Calculations on ordered InAs0.8Sb0.2 (I-4m2) (+0.8% uniaxial strain along [001]) with SOGGA (remark: without LO-TO splitting) yield a highest-frequency Γ mode without LO–TO splitting of 219 cm^-1.

Calculations on SbTe5 (P2/m) (+3% biaxial strain in the (001) plane, other dimensions held) with r2SCAN (remark: without LO-TO splitting) yield a highest-frequency Γ mode without LO–TO splitting of 144 cm^-1.

Calculations on Sc3N2 (R-3m) with r2SCAN (remark: without LO-TO splitting) yield a highest-frequency Γ mode without LO–TO splitting of 532 cm^-1.

With SevenNet-l3i5 (machine-learned potential), we obtain for NiAl4 (R-3m) (on the lattice of AgAl4) (remark: without LO-TO splitting) a highest-frequency Γ mode without LO–TO splitting of 258 cm^-1.

With MACE-MPA-0 (machine-learned potential), we obtain for Ta3Ni (Pm-3n) (on the lattice of Ta3Pd) (remark: without LO-TO splitting) a highest-frequency Γ mode without LO–TO splitting of 102 cm^-1.

Calculations on CdMg3ZnS2Te3 (Cm) (-2.4% biaxial strain in the (001) plane, other dimensions held) with r2SCAN (remark: without LO-TO splitting) yield a highest-frequency Γ mode without LO–TO splitting of 370 cm^-1.

With r2SCAN, we obtain for beta-ZnMoO4 (+3% uniaxial strain along [001]) (remark: without LO-TO splitting) a highest-frequency Γ mode without LO–TO splitting of 877 cm^-1. In experiments on unstrained ZnMoO4 (P2/c), the highest zone-centre phonon is 878 cm⁻¹ (powder, FT-Raman).

With PBEsol, we obtain for Ag3PdNi (P2/m) (at 8 GPa) (remark: without LO-TO splitting) a highest-frequency Γ mode without LO–TO splitting of 265 cm^-1.

With MACE-MPA-0 (machine-learned potential), we obtain for Hf4PtCo (P4/mmm) (remark: without LO-TO splitting) a highest-frequency Γ mode without LO–TO splitting of 164 cm^-1.

With PBEsol, we obtain for Zr2RuZn (P4/mmm) (remark: without LO-TO splitting) a highest-frequency Γ mode without LO–TO splitting of 227 cm^-1.

With HSE06, we obtain for Ca2CuO3 (Immm) (-1% uniaxial strain along [100]) (remark: without LO-TO splitting) a highest-frequency Γ mode without LO–TO splitting of 647 cm^-1. Experiment gives unstrained Ca2CuO3 (Immm) a highest zone-centre phonon of 670 cm⁻¹ (powder, FTIR transmission).

With r2SCAN, we obtain for Rb3TeF (Pm-3m) (remark: without LO-TO splitting) a highest-frequency Γ mode without LO–TO splitting of 191 cm^-1.